Computed values

According to r2SCAN meta-GGA, SiGe (space group Pmma) has a volume per atom of 21.3 Å³ per atom.
At the DFT (PBE) level, tetragonal SiS2 (space group I-42d) (-1.5% biaxial strain in the (001) plane) shows a volume per atom of 22.9 Å³ per atom. Experimentally, unstrained SiS2 (I-42d) has a volume of 21.34 Å³/atom (diffraction).
According to PW91, fluorite-type SrCl2 (space group Fm-3m, cubic) has a volume per atom of 29.0 Å³ per atom. When SrCl2 (Fm-3m) is measured, the volume is 28.23 Å³/atom (diffraction).
According to r2SCAN meta-GGA, ordered Hf0.5Ti0.5Si2 (space group F222, orthorhombic) has a K_0 of 143 GPa.
According to DFT (PBEsol), C2 Ta1 Ti1 (space group P4/nmm, tetragonal) ((2+2) SL) has a 300 K lattice-scattering resistivity in the basal plane of 13.05 μΩ-cm, a ρ_ph(300 K) along c of 30.60 μΩ-cm, an EPC constant λ of 0.397 and an electronic MFP λ_e (T = 300 K) of 8.115 nm.
According to DFT (PBE), HfMo2 (space group Fd-3m) has a volume per atom of 18.1 Å³ per atom. In experiments on it, the volume is 18.13 Å³/atom (diffraction).
According to DFT (PBEsol), rhombohedral BaTiO3 (space group R3m, rhombohedral) (+1.5% biaxial strain parallel to (0001)) has an energy difference ΔE with respect to the unstrained lattice of 5.451 meV/atom and a mean in-plane normal stress in the tension-positive convention of 4.557 GPa.
At the r2SCAN meta-GGA level, Cl2 I1 Rb1 (space group R-3m, rhombohedral) (lattice parameters set to CsICl2 values) shows a conduction-band effective mass of 1.09 m₀.